DFT results

According to r2SCAN, K$_2$TiS$_3$ [Cmcm] has a density of 2.31 g/cm³, an energy above competing phases of -33 meV/atom and a cohesive energy of 4.14 eV/atom.

According to r2SCAN+rVV10, Pb$_7$Cu$_2$O$_8$Br$_2$ [Cm] has a volume of 20.2 Å³/atom.

According to r2SCAN+rVV10, Cs2MnPdF6 [Fm-3m] has a volume of 16.0 Å³/atom.

At the r2SCAN+rVV10 level, InGaAs2 [I-42d] shows an energy of formation of -0.39 eV/atom.

At the HSE06 level, Y$_2$BrCl$_5$ [Pm] shows a calculated least direct gap of 4.99 eV.

At the r2SCAN0 level, BeCl2 [I213] shows a net moment of 0.00 μB/atom.

At the r2SCAN level, LuCo4Ge7 [P-43m] shows a density of 8.24 g/cm³, an energy above competing phases of 155 meV/atom, a cohesive energy of 4.29 eV/atom and a states at Fermi level of 0.45 per eV per atom.

At the r2SCAN level, UCo$_2$Ge$_2$ [C2/m] shows a net moment of 0.00 μB/atom.

At the r2SCAN+U level, Cs3NiSiO5 [Cc] shows a volume of 21.7 Å³/atom.

At the r2SCAN level, rubidium perchlorate (RbClO$_4$) [P4$_2$/nmc] shows a calculated band gap of 6.41 eV.

At the PBEsol level, W$_2$Mo$_2$TcN$_3$ [P3m1] shows a density of 12.93 g/cm³ and a states at Fermi level of 0.39 per eV per atom.

According to PBE+U, LiFe$_3$O$_6$ [R3] has a volume of 10.1 Å³/atom.

According to HSE06, Rb$_2$NaAu$_3$As$_2$ [R$\bar{3}$m] has a calculated least direct gap of 1.29 eV.

At the r2SCAN level, TlCrBrCl$_2$ [Cmcm] shows a lead of parallel spins with both orders on one structure of -75.2 meV per magnetic atom, a change of the lead of parallel spins for each 1% more volume of 2.32 meV per magnetic atom, an excess volume of parallel spins over the opposed order of 1.65 %, a size of the moments with parallel spins over that in the opposed order of 1.01, a share of the antiparallel order's lead that 1% more volume takes away of 3.1 % and a lead of the antiparallel order, with both orders on one structure of 75 meV per magnetic atom.

According to HSEsol, CsRbSn$_2$I$_6$ [Pm] has a calculated band gap of 2.60 eV. Experimentally, Cs0.5Rb0.5SnI3 (alloy, Pnma) has a band gap of 1.5 eV (film, photoluminescence peak).

At the r2SCAN+rVV10 level, Li$_2$Mn$_2$BiAs [P4/nmm] shows a volume of 19.8 Å³/atom.

At the r2SCAN level, NiSi3P4 [P-43m] shows an energy of formation of -0.28 eV/atom.

According to r2SCAN+rVV10, CsSbTe2 [R-3m] has a shear modulus of 17 GPa and a Young's modulus of 42 GPa.

According to r2SCANh, Zn$_3$Al$_2$S$_6$ [R3] has a calculated least direct gap of 3.82 eV, a density of 3.23 g/cm³ and an energy above competing phases of 26 meV/atom.

According to r2SCAN, NaBe$_2$AlO$_4$ [P$\bar{3}$m1] has a net moment of 0.00 μB/atom.

At the r2SCAN level, UOsAl [Cmcm] shows an energy of formation of -0.41 eV/atom.

According to r2SCAN, Mn2Ni2SiSb [I-42d] has a calculated band gap of 0.00 eV.

According to r2SCAN+rVV10, Rb3Fe3Cl13 [P2] has an energy of formation of -1.48 eV/atom.

At the r2SCAN level, Ce2Mg2Al6C7 [R-3m] shows an energy of formation of -0.25 eV/atom.